Simulation summary

layered MoLiO2 in R-3m, #166, (10-10) facet, film thickness 4.8 Å by DFT-PBEsol => theoretical band gap 0.00 eV
powellite (calcium molybdate) by DFT-PBEsol => theoretical band gap 3.35 eV; vs experimental value: band gap = 4.76 eV (single crystal, optical absorption edge)
SnZnAu2Sr in I-4m2, #119, (100) facet, film thickness 11.0 Å by DFT-r2SCAN => theoretical band gap 0.00 eV
Al3PAs2 in I-4m2, (100) surface, 4.0 Å film by TASK => theoretical band gap 2.91 eV
MoNb10 in C2/m, #12, (001) facet, film thickness 12.3 Å by DFT-HSE06 => theoretical band gap 0.00 eV
Al4Pd3PtSr2 in P-4m2, #115 by DFT-PBEsol => theoretical band gap 0.00 eV
ordered CoGa0.75Al0.25 in P4/mmm, #123, (110) facet, film thickness 8.0 Å by DFT-HSE06 => theoretical band gap 0.00 eV
Y3NiIn2Ga3 in P-62m, (10-10) surface, 12.3 Å film by DFT-HSE06 => theoretical band gap 0.00 eV
CdPdAg2 in P4/mmm, #123 by OFR2 => theoretical band gap 0.00 eV
Sn2PtPdS8 in P-1, #2 by DD-r2SCANH => theoretical band gap 1.07 eV
PdRhAs in P4/nmm, #129 by DFT-HSE06 => theoretical band gap 0.00 eV
CuAg8, (001) thin film, ~11 Å thick ({311} of the parent cubic lattice) by DFT-r2SCAN => theoretical band gap 0.00 eV
GaIn2PSb2 in P3m1, #156, (11-20) facet, film thickness 4.4 Å by DFT-HSE06 => theoretical band gap 1.89 eV
SnCo8 in I4/mmm, #139 by PBEsol+DMFT => theoretical band gap 0.00 eV
lithium oxide, (311) thin film, thickness of about 14 Å, with substitution of the outermost Li by Na by DFT-HSE06 => theoretical band gap 2.39 eV
Ni3PtCr in C2/m, #12, (100) facet, film thickness 19.0 Å by DFT-HSE06 => theoretical band gap 0.00 eV
BiLi2CsBr6 in R-3, #148, (11-20) facet, film thickness 10.4 Å by DFT-HSE06 => theoretical band gap 3.84 eV
Cs2SnBr3ClI2 in Fmm2 by M06-SX => theoretical band gap 2.30 eV
CoAl in P213 by DFT (LDA) => theoretical band gap 0.00 eV; vs experimental value: CoAl (Pm-3m): band gap = 0 eV (metallic, no gap)
InGa2AlAs4 in I-4 by TM => theoretical band gap 0.91 eV
RhGaO4 in I41md, (110) surface, 11.2 Å film by DFT-PBEsol => theoretical band gap 0.00 eV
InWO4 in P2_1/c, #14 by r2SCAN-L => theoretical band gap 0.00 eV
CsBeF3 in P212121, (100) surface, 9.6 Å film by DFT-HSE06 => theoretical band gap 7.79 eV
Bi3TiBa in P6_3/mmc, #194, (10-10) facet, film thickness 6.5 Å by DFT-HSE06 => theoretical band gap 0.00 eV